With SCAN+rVV10, we obtain for LuNi2B2C (I4/mmm) (+1.5% uniaxial strain along [001]) a density of states within about 0.2 eV of the Fermi level of 0.483 states/eV per atom, an energy relative to the unstrained cell of 2.289 meV/atom and a uniaxial stress, positive in tension of 4.922 GPa.
Calculations on MnSnAl (P42/mmc) with HSE06 (remark: doubtful) yield a volume of 20.9 Å³ per atom.
Calculations on TeO2F2 (P4/mmm) with HISS+SOC yield a calculated band gap of 3.16 eV.
With MACE-MPA-0 (machine-learned potential), we obtain for HfTiCu (P4/nmm) a shear modulus (Hill average) of 47.36 GPa, a Young's modulus (Hill average) of 124.8 GPa, an elastic constant C11 of 180.8 GPa, an elastic constant C12 of 66.24 GPa, an elastic constant C13 of 99.46 GPa and an elastic constant C33 of 133.4 GPa.
With BLYP, we obtain for Hf2Zr2As (P-3m1) a volume of 23.1 Å³ per atom.
Calculations on Tl3In2Cl2Br3 (Cm) (+2.4% biaxial strain in the (001) plane) with CHGNet 0.3.0 (machine-learned potential) yield a volume of 36.3 Å³ per atom.
With LDA, we obtain for YVS4 (P-1) (at 1 GPa) a calculated smallest direct gap of 1.129 eV.
Calculations on Pd2AuSn (Fm-3m) with AM05 (remark: doubtful: it includes the strain energy of another functional's geometry) yield a formation energy of -0.41 eV per atom.
With r²SCAN, we obtain for LaSeO3Cl (P21/m) a lattice constant a of 5.707 Å, a lattice constant b of 7.354 Å, a lattice constant c of 6.767 Å, a density of 3.532 g/cm³, a mean distance to the nearest neighbour of 1.996 Å and a β of the conventional cell of 93.98 °.
With vdW-DF2, we obtain for Mg2SiO4 (P-3m1) (+3.6% uniaxial strain along [11-20], other dimensions held) a calculated smallest direct gap of 4.293 eV. As measured, unstrained Mg2SiO4 (Pnma) has an optical gap of 8.4 eV (optical absorption and reflectivity).
With PBEsol, we obtain for Ti2W2C3 (I4/mmm) a volume of 11.3 Å³ per atom.
With PBEsol+U+SOC, we obtain for Lu3As2Bi (P-3m1) a density of states within about 0.2 eV of the Fermi level of 0.271 states/eV per atom.
Calculations on KCd2InTe2Se2 (Fmm2) with r²SCAN yield a mean distance from Te to its 3 nearest neighbours of 2.858 Å.
With PBEsol, we obtain for Zn2STe (R3m) (+1.8% shear strain between [0001] and [1-100]) a lowest optical phonon at the zone centre (negative if imaginary) of 34.58 cm⁻¹.
With r²SCAN, we obtain for Nb2TiMo (C2/m) a density of 8.062 g/cm³, a mean distance to the nearest neighbour of 2.695 Å, a lattice constant a of 5.390 Å, a lattice constant b of 9.326 Å, a lattice constant c of 2.844 Å and a β of the conventional cell of 108.3 °.
Calculations on Zr2N (Pnnm) with TM yield a density of states within about 0.4 eV of the Fermi level of 0.503 states/eV per atom.
Calculations on Hf6PtAl2 (P-62m) (at 8 GPa) with r²SCAN yield a density of states within about 0.2 eV of the Fermi level of 0.714 states/eV per atom.
With PBEsol, we obtain for BaCaAlAu2 (I-4m2) a resistivity times mean free path, ρλ (in the basal plane) of 15.03 10⁻¹⁶ Ω m², a resistivity times mean free path, ρλ (along c) of 27.75 10⁻¹⁶ Ω m² and a Poisson's ratio (Hill average) of 0.385.
Calculations on CaVZnF6 (P312) (on the lattice of SrVZnF6) with HSE06 yield a net magnetic moment of 0.33 μB per atom.
With HSE06, we obtain for AuAg2 (C2/m) a density of states within about 0.2 eV of the Fermi level of 0.222 states/eV per atom.
With PBEsol, we obtain for Ta3VMo2 (P4/mmm) a bulk modulus of 228 GPa.
Calculations on ordered Al0.25Ga0.75Se0.5S0.5 (Pm) with SCAN+rVV10 yield a mean electron effective mass of 0.32 electron masses.
With HSE06, we obtain for Ba2ZnAs2 (Ibam) a calculated band gap of 1.21 eV.
With PBEsol, we obtain for CsYIn2I4Br2 (P1) (-1% uniaxial strain along [001]) an energy relative to the unstrained cell of 0.068 meV/atom and a uniaxial stress, positive in tension of -0.043 GPa.